DFT results

[HSEsol] Cs2Pd3Se5 (Cm): net magnetization = 0.00 μB per atom
[HSE06] InF3 (R-3c): net magnetization = 0.00 μB per atom
[PBE] CrIr3 (P63/mmc): net magnetization = 0.15 μB per atom
[PBE] SrNiO2 (Cmcm): net magnetization = 0.12 μB per atom
[r2SCAN+U] Y2Mn6O9 (P-31m): net magnetization = 0.00 μB per atom
[HSE06] LuY2O4I (Cmc21): net magnetization = 0.00 μB per atom
[r2SCAN+U] Sr2TiReO6 (P4/mcc): net magnetization = 0.00 μB per atom
[PBE] YMgGa (P-62m): net magnetization = 0.00 μB per atom
[r2SCAN] Pa2O4Se (R-3m): net magnetization = 0.00 μB per atom
[r2SCAN+U] Li17Mn7SeO25 (Cm) (remark: the magnetic order is undecided): net magnetization = 0.44 μB per atom
[r2SCAN] LiCuZr2S4 (C2/m): net magnetization = 0.00 μB per atom
[HSEsol] NaZnP (P213): net magnetization = 0.00 μB per atom
[PBE] Tm4NiGe3 (Cm) (remark: 4f moments left out): net magnetization = 0.00 μB per atom
[PBE] Li3Y2MnAs4 (P-3m1): net magnetization = 0.00 μB per atom
[PBE] AgIn5Se8 (P-42m): net magnetization = 0.00 μB per atom
[r2SCAN] Cs5CoCl5F3 (P4mm): net magnetization = 0.00 μB per atom
[PBE] TlSnCl3 (Pnma): net magnetization = 0.00 μB per atom
[r2SCAN+rVV10] CsTaS3 (P212121): net magnetization = 0.00 μB per atom
[r2SCAN] YZnSi (P63/mmc): net magnetization = 0.00 μB per atom
[PBE] LiSrCa2 (F-43m): net magnetization = 0.00 μB per atom
[r2SCAN] GdPd6Ag (P4/mmm) (remark: the magnetic order is undecided): net magnetization = 0.00 μB per atom
[r2SCAN+rVV10] YCo3Ni2 (P6/mmm): net magnetization = 0.96 μB per atom
[r2SCAN+U] Ca2CrRuO6 (P21/m): net magnetization = 0.00 μB per atom
[r2SCAN+U] BiMnO3 (R3): net magnetization = 0.80 μB per atom [experiment: BiMnO3 (monoclinic distorted perovskite, C2/c): saturation moment per atom 0.784 μB (magnetization)]